Calculated properties

GGA-PBE run on Ta₅Si₂B (space group Ima2, #46) finished: volumetric mass density = 13.38 g/cm^3, E_hull (compound itself excluded from the hull) = 1 meV per atom, E_coh = 7.65 eV per atom, DOS(E_F) = 0.19 per eV per atom
r2SCAN+rVV10 run on ZrLuTlS₆ (space group Pmmm, #47) finished: net magnetic moment μ = 0.00 Bohr magnetons per atom
r²SCAN run on CuRhZr₂ (space group Fm3̄m, #225) finished: cell volume per atom = 17.5 Å³ per atom
GGA-PBE run on Hf₂CrO₅ (space group C2/m, #12) finished: largest local moment = 2.92 Bohr magnetons, μ_0M_s = 0.00 T, E(lowest non-FM order) − E(FM) = -13 meV per magnetic atom
r2SCAN+U run on LiCoF4 (space group Pnc2) finished: largest local moment = 3.08 Bohr magnetons, μ_0M_s = 0.00 T, E(lowest non-FM order) − E(FM) = -48 meV per magnetic atom; vs experimental value: LiCoF4 (P21/c): ordered moment = 3.62 μB (for Co, 2 K, neutron powder diffraction)
r²SCAN run on TlK₃Cs₂O₄ (space group P2₁/m, #11) finished: net magnetic moment μ = 0.00 Bohr magnetons per atom
r2SCAN+U run on Mo₂Y₂O₅ (space group P4₂/m, #84) finished: cell volume per atom = 13.5 Å³ per atom
GGA-PBE run on BeLi₃RbO₃ (space group Cmcm, #63) finished: volumetric mass density = 3.14 g/cm^3, E_hull (compound itself excluded from the hull) = 14 meV per atom, E_coh = 4.26 eV per atom
r²SCAN run on CoTa₂C (space group P6₃/mmc, #194), spin-unpolarized finished: volumetric mass density = 13.75 g/cm^3, E_coh = 7.31 eV per atom, DOS(E_F) = 0.678 per eV per atom
r²SCAN run on BaTa₂O₁₁As₂ (space group R3̄m, #166) finished: volumetric mass density = 5.51 g/cm^3, E_hull (compound itself excluded from the hull) = -1 meV per atom, E_coh = 5.87 eV per atom
r²SCAN run on KPH₂ (space group P2₁/m, #11) finished: net magnetic moment μ = 0.00 Bohr magnetons per atom
r²SCAN run on V3BC (space group Cmcm) finished: E_f = -0.67 eV per atom